{"formula": "MgHfO3", "sg": "R3c, rhombohedral", "xc": "DFT (LDA)", "volume [Å³/atom]": 11.0}
{"formula": "MgZrNi2Bi2", "sg": "P-4m2, tetragonal", "xc": "r²SCAN+rVV10", "volume [Å³/atom]": 19.8}
{"formula": "MgPtSi", "sg": "P213, cubic", "xc": "DFT (r2SCAN)", "volume [Å³/atom]": 18.5}
{"formula": "wolframite-type MgWO4", "xc": "rev-vdW-DF2", "volume [Å³/atom]": 11.1, "observed": "volume 10.98 Å³/atom (diffraction)"}
{"formula": "BaZnAsH", "sg": "P3m1, trigonal", "xc": "DFT (r2SCAN)", "volume [Å³/atom]": 20.6}
{"formula": "HgZn(SCN)4", "sg": "I-4, tetragonal", "xc": "DFT (r2SCAN)", "volume [Å³/atom]": 20.3, "observed": "volume 19.51 Å³/atom (293 K, diffraction)"}
{"formula": "Sr2OsH6", "sg": "Fm-3m, cubic", "xc": "r²SCAN+rVV10", "volume [Å³/atom]": 12.1}
{"formula": "Th2Al2B9", "sg": "I4/mmm, tetragonal", "xc": "DFT (r2SCAN)", "volume [Å³/atom]": 11.8}
{"formula": "CsPbF3", "sg": "Cm, monoclinic", "xc": "DFT (PBEsol)", "volume [Å³/atom]": 22.1, "observed": "CsPbF3 (Pm-3m): volume 21.77 Å³/atom (diffraction)"}
{"formula": "WFeP", "sg": "Pnma", "case": "no spin", "xc": "DFT (r2SCAN)", "volume [Å³/atom]": 11.9}
{"formula": "NaCuSe", "sg": "P63/mmc", "xc": "r²SCAN+rVV10", "volume [Å³/atom]": 19.4, "observed": "NaCuSe (P4/nmm): volume 19.11 Å³/atom (diffraction)"}
{"formula": "Zr4CN3", "sg": "P4/mmm, tetragonal", "xc": "DFT (r2SCAN)", "volume [Å³/atom]": 12.3}
{"formula": "K3WOHS4", "sg": "Pmn21, orthorhombic", "xc": "r²SCAN+rVV10", "volume [Å³/atom]": 24.2}
{"formula": "Ca2Ga2As", "sg": "P-3m1, trigonal", "xc": "DFT (r2SCAN)", "volume [Å³/atom]": 23.3}
{"formula": "KCu4Sb2", "sg": "R-3m", "xc": "DFT (r2SCAN)", "volume [Å³/atom]": 20.6}
{"formula": "orthorhombic LaGaO3", "sg": "Pnma", "xc": "DFT (r2SCAN)", "volume [Å³/atom]": 11.8, "observed": "volume 11.78 Å³/atom (diffraction)"}